La4O9Sr3 (space group R32), fixed Ba3La4O9 cell by DFT (PBEsol) → calculated smallest direct gap 2.892 eV
CsPbBr3 (cesium lead tribromide) (space group R-3c), -1.5% isotropic strain within the (0001) plane by GW (G0W0@r2SCAN) → calculated smallest direct gap 3.310 eV
HgO (space group P3221) by r2SCAN+D3(BJ) (remark: doubtful) → calculated smallest direct gap 1.785 eV
Mg2O6ScTa (space group R3), -0.75% isotropic strain within the (0001) plane by AM05 → calculated smallest direct gap 4.488 eV
C4Sn3Ti (space group P3m1) by DFT (PBEsol) → calculated smallest direct gap 1.616 eV
Ba6O8Zr (space group Fm-3m) by DFT (LDA) → calculated smallest direct gap 2.549 eV
BeS4Zn3 (space group R3m), uniaxial ε_[1-100] = +2.4%, ε⊥ = 0 by PBE0 → calculated smallest direct gap 4.356 eV
AgAsO3 (space group R-3) by SCAN → calculated smallest direct gap 0.812 eV
HfO8SiSn2 (space group Cmm2) by DFT (LDA) → calculated smallest direct gap 2.002 eV
monoclinic aluminium niobate, (001) biaxial strain, ε∥ = +2%, ε⊥ = 0 by revPBE0 → calculated smallest direct gap 6.097 eV
AlInO6W (space group P-31c), (0001) biaxial strain, ε∥ = +3%, ε⊥ = 0 by DFT (LDA) → calculated smallest direct gap 2.438 eV
SiO2 (space group Ibam), -3.6% uniaxial strain along [100], other dimensions held by r2SCAN+D4 → calculated smallest direct gap 6.694 eV; vs experimental value: unstrained SiO2 (P42/mnm): optical gap = 8.75 eV (single crystal, 290 K, optical absorption threshold)
Ca2GeSe4Sn (space group P2/m) by DFT (PBEsol) → calculated smallest direct gap 0.866 eV
wurtzite beryllium selenide (space group P63mc), +1.5% isotropic strain within the (11-20) plane by GLLB-SC → calculated smallest direct gap 5.664 eV; vs experimental value: unstrained BeSe (zincblende, F-43m): smallest direct gap = 5.5 eV (direct gap at zone centre)
K4Cu4SeS3 (space group Imm2), -1.2% biaxial strain in the (010) plane by hybrid DFT (HSE06) → calculated smallest direct gap 1.435 eV, energy relative to the unstrained cell 2.915 meV/atom, mean in-plane stress, positive in tension -1.744 GPa
F6RhTl (space group R-3) by hybrid DFT (HSE06) → calculated smallest direct gap 2.934 eV, shear modulus (Hill average) 22.18 GPa, Young's modulus (Hill average) 53.29 GPa, elastic constant C11 50.97 GPa, elastic constant C12 2.08 GPa, elastic constant C13 29.85 GPa